Simulation summary

TiSn3Se8 (P2/m) (+0.75% biaxial strain parallel to (100)) was studied in PBE+D3(BJ), where its average volume per atom equals 24.5 Å³ per atom. Within PBEsol, Cs2InYBr6 (Fm-3m) (remark: without LO-TO splitting) is found to have a top zone-centre optical mode of 187 cm^-1. CeRu2Si2 (I4/mmm) (-1.5% biaxial strain parallel to (001)) was studied in PBEsol, where its DOS within ~0.2 eV of E_F equals 1.155 states/eV per atom, its elastic strain energy equals 8.076 meV atom⁻¹ and its average in-plane stress (tensile positive) equals -4.863 GPa. Within PBE, In2GaAlP4 (Cm) is found to have a heat of formation of -0.35 eV atom⁻¹. LaMnPS (P4/nmm) (at 12 GPa) was studied in PBEsol, where its dilatation ΔV/V equals -8.394 %. In the lab, unstrained ZrN (Fm-3m) shows a band gap of 0 eV (a metal, no gap). Within rSCAN, ZrN (P6_3/mmc) (uniaxial [11-20] strain of +1.5%) is found to have a theoretical band gap of 0.00 eV. Within PBE, Zn3S2Te (I-4m2) (-1.5% biaxial strain parallel to (001)) is found to have a frequency of the lowest Γ-point optical mode (negative values denote imaginary frequencies) of 59.00 cm^-1. Within PBEsol, Si5C3 (Pm) (uniaxial [100] strain of +1%) is found to have an average volume per atom of 12.7 Å³ per atom. Li5Cl4Br (I4/mmm) (at 12 GPa) was studied in PBEsol, where its lattice constant a equals 3.380 Å, its unit-cell edge length c equals 23.84 Å, its mass per unit volume equals 3.127 g/cm³, its mean nearest-neighbor separation equals 2.342 Å, its min. Li–1NN distance equals 2.317 Å and its maximum first-shell bond length around lithium equals 2.478 Å. B20 OsSi was studied in PBEsol (remark: without LO-TO splitting), where its top zone-centre optical mode equals 478 cm^-1. Within PBEsol, Co6PtPd (P4/mmm) is found to have a total magnetic moment per atom of 1.38 μ_B/atom. Within LDA, Sc2AlN3 (Immm) is found to have an average volume per atom of 10.1 Å³ per atom. Within PBEsol, ZnIn2Se4 (I-4) (remark: doubtful) is found to have a static dielectric constant κ of 11.8. Within PBEsol, a two-dimensional (2D) nanosheet of MoS3 is found to have a mean nearest-neighbor separation of 2.189 Å, a geometric thickness (center to center of the outermost atoms) of 6.150 Å, a lattice constant a of 4.448 Å, a lattice constant b of 7.541 Å and an average first-shell bond length around the S site of 2.264 Å. ordered In0.5Al0.5As0.5Sb0.5 (Pmm2) was studied in GW (G0W0 from PBE), where its theoretical lowest direct bandgap equals 0.619 eV. Al5BN3P3 (Cm) was studied in MACE-MPA-0 (machine-learned potential) (remark: without LO-TO splitting), where its top zone-centre optical mode equals 721 cm^-1. AlFe2Si (Fm-3m) was studied in PBEsol, where its DOS within ~0.2 eV of E_F equals 0.767 states/eV per atom, its Fermi-surface average of v_F equals 3.241 10⁵ m/s, its intraband plasma frequency ω_p (isotropic average) equals 5.265 eV and its directionally averaged resistivity–mean free path product equals 7.445 10⁻¹⁶ Ω m². ordered Ta0.5Nb0.5N (Pm) (uniaxial [100] strain of -1%) was studied in PET-OMat-S (machine-learned potential), where its elastic strain energy equals 1.349 meV atom⁻¹ and its longitudinal stress in uniaxial tension (+) or compression (−) equals -3.771 GPa. Within PBE, Cd3Zn3S5Te (P3m1) (remark: doubtful: it includes the strain energy of another functional's geometry) is found to have a heat of formation of -0.68 eV atom⁻¹. ordered W0.5Mo0.5N (Pmm2) was studied in PBE, where its DOS within ~0.2 eV of E_F equals 0.533 states/eV per atom and its Fermi-surface average of v_F equals 5.347 10⁵ m/s. ScLuO3 (P3m1) was studied in PBEsol (remark: doubtful), where its hole eff. mass (directional harmonic avg.) equals 0.776 m₀. ordered GeS0.25Te0.75 (Pm) was studied in GLLB-SC, where its average electron effective mass equals 0.19 m₀. Within MACE-MPA-0 (machine-learned potential), BaSnHfZrO6 (I-4) is found to have an average volume per atom of 14.6 Å³ per atom. Within MACE-MPA-0 (machine-learned potential), Ti4Hf4CN7 (Amm2) is found to have a bulk elastic modulus of 263 GPa. Within PBEsol, Tl3AsSe2S (Cm) (at p = 4 GPa) is found to have a maximum first-shell bond length around selenium of 2.414 Å and a dilatation ΔV/V of -10.66 %. Within r2SCAN, ScIn2YN4 (P3m1) (+1.5% biaxial strain parallel to (11-20)) is found to have an elastic strain energy of 3.472 meV atom⁻¹ and an average in-plane stress (tensile positive) of 2.486 GPa. A two-dimensional (2D) nanosheet of O3Br was studied in PBE, where its E_vac − E_VBM equals 8.12 eV. Within PET-OMat-S (machine-learned potential), Pb6S5Se (P-3m1) is found to have a bulk elastic modulus of 48 GPa. Y3BiO4Se2 (Amm2) (+0.5% biaxial strain in the (010) plane) was studied in LDA (remark: doubtful: the k-points may have missed a band edge, or a crossing of bands), where its theoretical band gap equals 1.61 eV. In2GaAs3 (P3m1) (+1.5% biaxial strain parallel to (0001)) was studied in HSE06, where its theoretical band gap equals 0.40 eV. Ga2AlP2As (P3m1) was studied in MS2, where its hole eff. mass (directional harmonic avg.) equals 0.218 m₀. Within GLLB-SC, MgVAsO6 (Cm) (at 3 GPa) (remark: doubtful) is found to have an average electron effective mass of 3.31 m₀.